DFT results

crystal  space group  case  functional  remark  result  experiment
NaAgClBr  R3m  -  WC  -  atomic volume 22.9 Å³ per atom  -
HfSnO4  Cmmm  at 7.5 GPa  WC  -  calculated E_g 2.56 eV  -
CdTiO3  R3c  lattice parameters set to CdZrO3 values  B3LYP  -  calculated min. direct gap 4.346 eV  unstrained CdTiO3 (Pnma): band gap = 2.8 eV (powder, diffuse reflectance)
Sr2ZrPbO6  P4/mmm  lattice parameters set to Ba2ZrPbO6 values  DFT-PBE  -  average nearest-neighbour interatomic distance 2.291 Å; average distance from the Sr site to its 12 nearest neighbors 3.023 Å  -
Li2Br3  R-3c  at 6 GPa  r2SCAN+D4  -  density of states N(E) averaged over approximately E_F ± 0.2 eV 0.864 states/eV per atom  -
La4Mn3FeSi4  Pmm2  -3% biaxial strain in the (001) plane  DFT-PBEsol  -  longest La–neighbour distance in the first coordination sphere 3.479 Å; out-of-plane strain ε_⊥ for the (001) orientation 4.729 %  -
Pt3Cu  Pmmm  at 5 GPa  MEAM (force field)  without LO-TO splitting  highest-frequency Γ mode without LO–TO splitting 197 cm^-1  -
La11Ni4In9  Cmmm  -  AM05  -  density of states N(E) averaged over approximately E_F ± 0.4 eV 0.734 states/eV per atom  -
LaIr3Si2  P6/mmm  -  PET-MAD-S 1.6 (machine-learned potential)  -  atomic volume 16.9 Å³ per atom  -
ordered Zr0.5Ti0.5S2  P2_12_12  -  DFT-PBE  -  atomic volume 21.1 Å³ per atom  -
WC-type MoN  -  +3% isotropic strain within the (0001) plane  PET-OMat-S (machine-learned potential)  without LO-TO splitting  highest-frequency Γ mode without LO–TO splitting 390 cm^-1  -
Ca2Si  Fm-3m  -  DFT-r2SCAN  -  formation energy from the elements -0.54 eV per atom  Ca2Si (Pnma): formation enthalpy = -168 kJ/mol (powder, 298 K, Knudsen effusion mass spectrometry and microbalance)
Pb2SnTiO6  P4mm  -  DFT-r2SCAN  doubtful: it includes the strain energy of another functional's geometry  total energy with respect to the P21/c structure -16.63 meV per atom  -
ordered Sn0.5Ge0.5Se  Pmc2_1  +1% isotropic strain within the (001) plane  rev-vdW-DF2  -  atomic volume 25.8 Å³ per atom  -
YSc2InN4  I4/mmm  applied [110]–[001] shear of +6.75%  HSEsol  -  calculated min. direct gap 1.529 eV  -
ordered Ta1.6Nb0.4C  C2/m  -  PET-OMat-S (machine-learned potential)  without LO-TO splitting  highest-frequency Γ mode without LO–TO splitting 663 cm^-1  -
BiSb3Se4Te2  -  2D sheet, under an in-plane biaxial strain of +0.8%  DFT-PBEsol  -  conduction band minimum below the vacuum level 4.97 eV  -
NaYOS  Pmm2  -  SevenNet-0+D3(BJ) (machine-learned potential)  -  bulk elastic modulus 44 GPa  -
H-phase Ti2CS  -  at 2 GPa  WC  -  density of states N(E) averaged over approximately E_F ± 0.2 eV 0.262 states/eV per atom  -
ordered TaMoGe1.5Si2.5  Amm2  -  AM05  -  atomic volume 14.3 Å³ per atom  -
Pb7S2Se5  R-3m  -  DFT-PBE  -  formation energy from the elements -0.56 eV per atom  -
MnP-type CrP  -  -4.5% isotropic strain within the (100) plane  RPBE  -  density of states N(E) averaged over approximately E_F ± 0.2 eV 0.807 states/eV per atom; elastic strain energy 59.15 meV per atom; ⟨σ_∥⟩ (tension positive) -17.85 GPa  -
Au2In2SnSb  Pmm2  -  MACE-MPA-0 (machine-learned potential)  -  bulk elastic modulus 60 GPa  -
NaVS2  P-3m1  -  DFT-PBE  -  ρ 3.126 g/cm³; average nearest-neighbour interatomic distance 2.561 Å; lattice parameter a 3.563 Å; lattice parameter c 6.671 Å; d_min(V–any atom) 2.462 Å  -